Cs$_{2}$ZnGeCl$_{6}$ in R3m, no. 160; r2SCAN+rVV10; volume: 27 Å³/atom
CaAgSb in Pnma, no. 62; r2SCAN; volume: 25 Å³/atom; vs experiment: volume 24.75 Å³/atom (diffraction)